{"formula": "LaRhP", "sg": "I41md", "xc": "LDA", "density of states within about 0.2 eV of the Fermi level [states/eV per atom]": 0.551}
{"formula": "trigonal Pb4SiGe3", "sg": "P3m1", "case": "in the Sn4SiGe3 lattice", "xc": "optB88-vdW", "density of states within about 0.2 eV of the Fermi level [states/eV per atom]": 0.152}
{"formula": "InMnSn", "sg": "P4/nmm", "xc": "PBEsol+SOC", "density of states within about 0.2 eV of the Fermi level [states/eV per atom]": 0.637, "largest spin moment on one atom [μB]": 3.334, "largest orbital moment on one atom, in size [μB]": 0.036}
{"formula": "orthorhombic iron monoboride (FeB)", "sg": "Cmcm", "case": "strained +6.75% in shear between [100] and [001]", "xc": "rVV10+SOC", "density of states within about 0.2 eV of the Fermi level [states/eV per atom]": 0.747, "largest spin moment on one atom [μB]": 1.493, "largest orbital moment on one atom, in size [μB]": 0.026, "experimental value": "unstrained FeB (Pnma): ordered moment 1.1 μB (for Fe, 4 K, magnetisation)"}
{"formula": "tetragonal niobium tetrafluoride (NbF4)", "sg": "I4/mmm", "case": "under uniaxial strain of +2% in the [100] direction", "xc": "vdW-DF-cx", "density of states within about 0.2 eV of the Fermi level [states/eV per atom]": 0.661, "energy relative to the unstrained cell [meV/atom]": 4.411, "uniaxial stress, positive in tension [GPa]": 5.053}
{"formula": "rhombohedral Ga2In2P3Sb", "sg": "R3m", "xc": "LDA", "density of states within about 0.2 eV of the Fermi level [states/eV per atom]": 0.032}
{"formula": "cubic Sc2LaBaO6", "sg": "Fm-3m", "xc": "LDA", "density of states within about 0.2 eV of the Fermi level [states/eV per atom]": 0.754}
{"formula": "orthorhombic IrMo3Ti4", "sg": "Pmmm", "xc": "BEEF-vdW", "density of states within about 0.2 eV of the Fermi level [states/eV per atom]": 1.154}
{"formula": "cubic GaIr2Zn", "sg": "Fm-3m", "case": "in the ZnCo2Ga lattice", "xc": "PBEsol", "density of states within about 0.2 eV of the Fermi level [states/eV per atom]": 0.185, "mean Fermi velocity [10⁵ m/s]": 11.77}
{"formula": "cubic AlCuPdIr", "sg": "F-43m", "case": "under uniaxial strain of -0.5% in the [110] direction", "xc": "LAK", "density of states within about 0.2 eV of the Fermi level [states/eV per atom]": 0.353, "mean Fermi velocity [10⁵ m/s]": 5.829}
{"formula": "orthorhombic AlCuCoTi", "sg": "Pmmm", "xc": "HSE06", "density of states within about 0.2 eV of the Fermi level [states/eV per atom]": 0.472, "mean Fermi velocity [10⁵ m/s]": 4.692}
{"formula": "monoclinic Al3InN3As", "sg": "Pm", "xc": "rMS-RPBEl", "density of states within about 0.2 eV of the Fermi level [states/eV per atom]": 0.067}